Calculated properties

Calculations on InS in I4/mmm with r2SCAN+rVV10 yield an E_form of -0.69 eV atom⁻¹. Measurements on InS (Pnnm) find a formation enthalpy of -32 kcal/mol, or -0.694 eV/atom (298 K).

With r2SCAN meta-GGA, we obtain for a He interstitial in sodium germanate in Cc, No. 9 a net spin moment change of the simulation cell after inserting one helium atom of 0.00 Bohr magnetons.

With r2SCAN+rVV10, we obtain for SnMg2P2Te in I-4m2, No. 119 an E_form of -0.57 eV atom⁻¹.

With DD-r2SCANH with spin-orbit coupling, we obtain for potassium silver carbonate in Ibca, No. 73 an E_g^dir − E_g (DD-r2SCANH) of 0.02 eV.

With HSE06 hybrid DFT, we obtain for Al12Sr8SbO24I in P-43m, No. 215 a theoretical energy gap including spin-orbit interaction of 2.21 eV.

Calculations on MoBiSrLiO6 in P21/m, No. 11 with r2SCAN meta-GGA yield a density of 5.07 g/cm3, a decomposition energy (negative if stable) of 48 meV per atom and an E_coh of 5.09 eV atom⁻¹.

With r2SCAN meta-GGA, we obtain for the (011) surface of Ru3OsP4 in Pm an adsorption energy of the undissociated H2 molecule with the r²SCAN meta-GGA of -0.39 eV.

Calculations on cadmium thioaluminate in R3m, No. 160 with r2SCAN+rVV10 yield a volume of 19.5 Å3/atom. Measurements on CdAl2S4 (I-4) find a volume of 22.82 Å³/atom (diffraction).

With r2SCAN meta-GGA, we obtain for a (2 1 1)-oriented surface of PdCaGe3 in Pm-3n, No. 223 a work function of 3.96 eV.

With HSE06 hybrid DFT, we obtain for Li4MgZn11In20Te8Se36 in C2 a theoretical bandgap energy of 1.75 eV.

Calculations on Ca2(CN2)F2 in P-3m1 with r2SCAN+rVV10 yield an E_form of -2.43 eV atom⁻¹.

With r2SCAN meta-GGA, we obtain for Mo6MgO12 in R-3, No. 148 a magnetic moment of 0.00 Bohr magnetons per atom.